When the Cl_Se defect (site 1 of 2) in triclinic Pb7S3Se2Te2 in P1 (1 of 4 replaced) is calculated with PBEsol, the lattice parameter a is 4.364 Å, the unit cell dimension b is 9.702 Å, the unit cell dimension c is 10.50 Å, the average distance from the dopant site to its 6 nearest neighbors is 3.186 Å and the atomic volume change ΔΩ/Ω_0 is 0.501 %.
We ran r2SCAN+D3(BJ) on the Rh_Ga defect (site 1 of 2) in gamma-gallium selenide in R3m (1 of 14 replaced) and found that its lattice parameter a is 3.774 Å, its unit cell dimension c is 23.74 Å, its average distance from the dopant site to its 4 nearest neighbors is 2.424 Å and its atomic volume change ΔΩ/Ω_0 is -0.523 %.
When monoclinic Ti3Ni2Si4 in C2/m is calculated with r²SCAN, the lattice parameter a is 9.273 Å, the unit cell dimension b is 3.837 Å, the unit cell dimension c is 7.346 Å, the mass density is 5.090 g cm⁻³, the average nearest-neighbor distance is 2.331 Å and the angle β between the conventional lattice vectors a and c is 111.3 deg.
We ran r²SCAN on the Sb_Nb defect (site 5 of 5) in monoclinic Nb5CrCN5 in Pm (1 of 10 replaced) (remark: not the ground state) and found that its lattice parameter a is 4.425 Å, its unit cell dimension b is 4.431 Å, its unit cell dimension c is 7.059 Å, its average distance from the dopant site to its 6 nearest neighbors is 2.252 Å and its atomic volume change ΔΩ/Ω_0 is 3.039 %.
When the Au_Cu defect in 3R-YCuO2 (1 of 7 replaced) is calculated with HSE06, the lattice parameter a is 3.529 Å, the unit cell dimension c is 17.22 Å, the average distance from the dopant site to its 2 nearest neighbors is 1.987 Å and the atomic volume change ΔΩ/Ω_0 is 0.973 %.
We ran rVV10 on the Ti_Mn defect in trigonal manganese ditelluride (MnTe2) in P-3m1 (1 of 9 replaced) and found that its lattice parameter a is 3.891 Å, its unit cell dimension c is 6.180 Å, its average distance from the dopant site to its 6 nearest neighbors is 2.780 Å and its atomic volume change ΔΩ/Ω_0 is 0.942 %.
When tetragonal Bi2OS2 in P4/nmm is calculated with HSE06+D3, the lattice parameter a is 3.927 Å and the unit cell dimension c is 13.97 Å. As measured, Bi2OS2 (P4/nmm) has a = 3.961, c = 13.802 Å (tetragonal layered, CeOBiS2 type, 300 K, synchrotron powder XRD).
We ran r²SCAN on the Se_P defect (site 3 of 4) in orthorhombic InGa7P8 in Amm2 (1 of 16 replaced) and found that its lattice parameter a is 7.827 Å, its unit cell dimension b is 7.907 Å, its unit cell dimension c is 10.95 Å, its average distance from the dopant site to its 4 nearest neighbors is 2.543 Å and its atomic volume change ΔΩ/Ω_0 is 1.342 %.
We ran HSE06 on SnGe3Se8 in C2 and found that its lattice parameter a is 8.596 Å, its unit cell dimension b is 9.697 Å, its unit cell dimension c is 8.599 Å, its mass density is 4.487 g cm⁻³, its average nearest-neighbor distance is 2.380 Å and its angle β between the conventional lattice vectors a and c is 90.02 deg.
We ran r²SCAN on the Si_P defect in triclinic In3GaPSb3 in P1 (1 of 4 replaced) and found that its lattice parameter a is 4.421 Å, its unit cell dimension b is 7.665 Å, its unit cell dimension c is 7.762 Å, its average distance from the dopant site to its 4 nearest neighbors is 2.545 Å and its atomic volume change ΔΩ/Ω_0 is 0.299 %.
When monoclinic CsCr5S8 in C2/m is calculated with r²SCAN (remark: not the ground state), the lattice parameter a is 18.09 Å, the unit cell dimension b is 3.515 Å, the unit cell dimension c is 8.857 Å and the angle β between the conventional lattice vectors a and c is 105.0 deg. When it is measured, a = 17.915, b = 3.464, c = 8.732 Å (diffraction, on the paper's own axes).
We ran PBEsol on the Na_Ag defect (site 1 of 3) in orthorhombic Ag2SnSe3 in Fdd2 (1 of 8 replaced) and found that its lattice parameter a is 8.513 Å, its unit cell dimension b is 26.06 Å, its unit cell dimension c is 11.80 Å, its average distance from the dopant site to its 4 nearest neighbors is 2.859 Å and its atomic volume change ΔΩ/Ω_0 is 1.743 %.
We ran r²SCAN on the S_O defect (site 3 of 5) in orthorhombic barium titanate (BaTiO3) in C2221 (1 of 18 replaced) and found that its lattice parameter a is 5.852 Å, its unit cell dimension b is 10.01 Å, its unit cell dimension c is 14.28 Å, its average distance from the dopant site to its 2 nearest neighbors is 2.469 Å and its atomic volume change ΔΩ/Ω_0 is 4.689 %.
We ran r2SCAN+rVV10 on the Zn_In defect in trigonal Ge2BiInTe5 in P3m1 (1 of 4 replaced) and found that its lattice parameter a is 4.220 Å, its unit cell dimension c is 17.59 Å, its average distance from the dopant site to its 6 nearest neighbors is 3.048 Å and its atomic volume change ΔΩ/Ω_0 is -0.208 %.
When RaThN2 in P63/mmc is calculated with r²SCAN, the lattice parameter a is 3.790 Å and the unit cell dimension c is 13.15 Å.
When monoclinic HfZr3S8 in P2/m is calculated with r2SCAN+D3(BJ), the lattice parameter a is 8.628 Å, the unit cell dimension b is 3.661 Å, the unit cell dimension c is 8.628 Å, the mass density is 4.331 g cm⁻³, the average nearest-neighbor distance is 2.552 Å and the angle β between the conventional lattice vectors a and c is 94.58 deg.
We ran HSE06 on rhombohedral InAl4As4Sb in R3m and found that its lattice parameter a is 4.145 Å, its unit cell dimension c is 50.86 Å, its mass density is 4.240 g cm⁻³, its average nearest-neighbor distance is 2.496 Å and its closest atom–atom distance is 2.448 Å.
We ran r²SCAN on the Sc_Ti defect in cubic TiFe4Au in F-43m (1 of 4 replaced) (remark: doubtful) and found that its lattice parameter a is 6.879 Å, its average distance from the dopant site to its 16 nearest neighbors is 2.898 Å and its atomic volume change ΔΩ/Ω_0 is 1.093 %.
When substitutional vanadium on the Fe site in ε-iron monosilicide (1 of 16 replaced) is calculated with PBEsol, the lattice parameter a is 4.423 Å, the average distance from the dopant site to its 13 nearest neighbors is 2.552 Å and the atomic volume change ΔΩ/Ω_0 is 1.342 %.
When the Mo_V defect in 1T-vanadium diselenide (1 of 9 replaced) is calculated with rVV10, the lattice parameter a is 3.392 Å, the unit cell dimension c is 6.129 Å, the average distance from the dopant site to its 6 nearest neighbors is 2.607 Å and the atomic volume change ΔΩ/Ω_0 is -1.745 %.
We ran r²SCAN on the Si_Sb defect (next to 3 Al and 1 Ga) in monoclinic Ga3Al5As6Sb2 in Cm (1 of 6 replaced) and found that its lattice parameter a is 7.051 Å, its unit cell dimension b is 4.072 Å, its unit cell dimension c is 26.96 Å, its average distance from the dopant site to its 4 nearest neighbors is 2.397 Å and its atomic volume change ΔΩ/Ω_0 is -1.240 %.
We ran HSE06 on orthorhombic Mg2HgS3 in Fdd2 and found that its lattice parameter a is 8.115 Å, its unit cell dimension b is 24.34 Å, its unit cell dimension c is 11.51 Å, its mass density is 4.037 g cm⁻³, its average nearest-neighbor distance is 2.467 Å and its closest atom–atom distance is 2.446 Å.
When rhombohedral Ca2Rh3P in R-3m is calculated with r²SCAN, the lattice parameter a is 5.487 Å and the unit cell dimension c is 11.53 Å.
We ran r²SCAN on hexagonal tungsten trioxide in P63/mcm and found that its lattice parameter a is 7.453 Å and its unit cell dimension c is 7.498 Å. In experiments on it, a = 7.324, c = 7.663 Å (powder X-ray diffraction).
We ran r²SCAN on the Cd_Sn defect (site 1 of 2) in orthorhombic Mn2FeSn3 in Cmmm (1 of 18 replaced) and found that its lattice parameter a is 5.538 Å, its unit cell dimension b is 9.293 Å, its unit cell dimension c is 4.556 Å, its average distance from the dopant site to its 6 nearest neighbors is 2.745 Å and its atomic volume change ΔΩ/Ω_0 is 0.416 %.
We ran r²SCAN on the Ir_Co defect (site 2 of 3) in orthorhombic Co3NiSi2 in Pmn21 (1 of 12 replaced) and found that its lattice parameter a is 3.719 Å, its unit cell dimension b is 4.934 Å, its unit cell dimension c is 7.026 Å, its average distance from the dopant site to its 13 nearest neighbors is 2.568 Å and its atomic volume change ΔΩ/Ω_0 is 2.258 %.
We ran r²SCAN on TaNb in Fd-3m and found that its lattice parameter a is 6.611 Å.
We ran PBEsol on a film, in (110) orientation, of IrCoCuAl (~8 Å thick) and found that its lattice parameter a is 4.104 Å, its unit cell dimension b is 5.804 Å, its average nearest-neighbor distance is 2.487 Å and its thickness d from the bottommost to the topmost atom is 6.684 Å.
We ran r2SCAN+D3(BJ) on monoclinic HfTi2VSe8 in P2/m and found that its lattice parameter a is 6.053 Å, its unit cell dimension b is 7.141 Å, its unit cell dimension c is 6.179 Å, its mass density is 5.949 g cm⁻³, its average nearest-neighbor distance is 2.547 Å and its angle β between the conventional lattice vectors a and c is 90.22 deg.
When monoclinic Rb3KZn2Ge2 in Pm is calculated with r²SCAN, the lattice parameter a is 6.588 Å, the unit cell dimension b is 6.310 Å and the unit cell dimension c is 6.823 Å.
We ran r²SCAN on tetragonal SrCuZnGe2 in P4/nmm and found that its lattice parameter a is 4.320 Å, its unit cell dimension c is 10.39 Å, its mass density is 6.194 g cm⁻³, its average nearest-neighbor distance is 2.676 Å and its closest atom–atom distance is 2.479 Å.
We ran HSE06 on the Cs_K defect in rhombohedral KLa2TaO6 in R3 (1 of 4 replaced) and found that its lattice parameter a is 6.100 Å, its unit cell dimension c is 14.54 Å, its average distance from the dopant site to its 3 nearest neighbors is 2.836 Å and its atomic volume change ΔΩ/Ω_0 is 1.218 %.